Benchmark for C7H7Cl2CuN7 (P-1)

Volume. In the lab it is 12.40 Å³/atom (173 K, diffraction). Calculations give 11.74 Å³/atom with r2SCAN+rVV10, 11.76 Å³/atom with r2SCAN+D3(BJ) and 11.81 Å³/atom with rVV10.